DFT results

With r2SCAN meta-GGA, we obtain for NaGdI4 (P2/m) a formation energy per atom of -1.56 eV/atom.

Calculations on Ti2AlC MAX phase (P63/mmc) with r2SCAN meta-GGA yield a formation energy per atom of -0.79 eV/atom.

Calculations on Ca8Hf3GeO16 (P2_1/m) with HSEsol yield a formation energy per atom of -3.22 eV/atom.

Calculations on Sc4Hf4C7 (P2/m) with r2SCAN meta-GGA yield a formation energy per atom of -0.83 eV/atom.

Calculations on ordered Ga0.75Al0.25Sb (P-43m) with r²SCAN+rVV10 yield a formation energy per atom of -0.21 eV/atom.

With r2SCAN meta-GGA, we obtain for CsRh6Al4Te2 (P4/mmm) a formation energy per atom of -0.94 eV/atom.

Calculations on NaFe2SbO4(SO4)2 (P-1) with r²SCAN+rVV10 yield a formation energy per atom of -1.57 eV/atom.

Calculations on MgPt7 (Fm-3m) with r2SCAN meta-GGA yield a formation energy per atom of -0.35 eV/atom. Measurements on it find a formation enthalpy of -211.2 kJ/mol (powder, 298 K, solution calorimetry in liquid tin).

With r²SCAN+rVV10, we obtain for Ni2SbTe2 (P63/mmc) a formation energy per atom of -0.28 eV/atom.

With r2SCAN meta-GGA, we obtain for Sc4In2N3 (P-3m1) a formation energy per atom of -1.55 eV/atom.

Calculations on CaHfS3 (Pnma) with r²SCAN+rVV10 yield a formation energy per atom of -2.07 eV/atom.

With HSE06+D3, we obtain for In2SnS (I-42d) a formation energy per atom of -0.22 eV/atom.

With HSEsol, we obtain for PbMg3Be8Te12 (P1) a formation energy per atom of -0.54 eV/atom.

With r²SCAN+rVV10, we obtain for InNbMoO7 (P2_1/m) a formation energy per atom of -2.27 eV/atom.

With r2SCAN meta-GGA, we obtain for W2ReSi6 (C2/m) a formation energy per atom of -0.28 eV/atom.

With r²SCAN+rVV10, we obtain for Zn3AsTe2 (P6_3mc) a formation energy per atom of -0.30 eV/atom.

Calculations on B15C24N13 (P-6) with r2SCAN meta-GGA yield a formation energy per atom of -0.66 eV/atom.

With r2SCAN meta-GGA, we obtain for Sc2WO6 (C2/c) a formation energy per atom of -3.13 eV/atom.

Calculations on Cu2MgI4 (P-3m1) with r²SCAN+rVV10 yield a formation energy per atom of -0.63 eV/atom.

Calculations on ordered Ge0.2Si0.8C (P2_1) with r²SCAN+rVV10 yield a formation energy per atom of -0.19 eV/atom.

With r²SCANh, we obtain for B20 RuSi a formation energy per atom of -0.78 eV/atom. Measurements on RuSi (phase not stated) find a formation enthalpy of -84.5 kJ/mol (298 K).

With HSE06 hybrid DFT, we obtain for CaMgZn2(NH2)3F5 (P1) a formation energy per atom of -1.60 eV/atom.

With r2SCAN meta-GGA, we obtain for BaLaCuTe3 (Cmcm) a formation energy per atom of -1.54 eV/atom.

Calculations on BeHfTe (P-3m1) with r2SCAN meta-GGA yield a formation energy per atom of -0.46 eV/atom.

With HSE06+D3, we obtain for Mg5SeS4 (C2/m) a formation energy per atom of -1.66 eV/atom.

With r2SCAN meta-GGA, we obtain for Ti3SnO8 (P-4m2) a formation energy per atom of -2.92 eV/atom.

Calculations on Ti2NbO6 (P42/mnm) with r²SCAN+U yield a formation energy per atom of -3.16 eV/atom.

Calculations on Y2C (P-3m1) with r2SCAN meta-GGA yield a formation energy per atom of -0.40 eV/atom.

With r2SCAN meta-GGA, we obtain for Hf3V2Si3 (P6_3/mcm) a formation energy per atom of -0.80 eV/atom.

Calculations on MgZn3TeS3 (P3m1) with r²SCAN+rVV10 yield a formation energy per atom of -0.97 eV/atom.

Calculations on Sc2Al2Te5 (P63/mmc) with r²SCAN+D4 yield a formation energy per atom of -0.90 eV/atom.

With HSE06+D3, we obtain for Li2CdSiSe4 (Pmn2_1) a formation energy per atom of -0.95 eV/atom.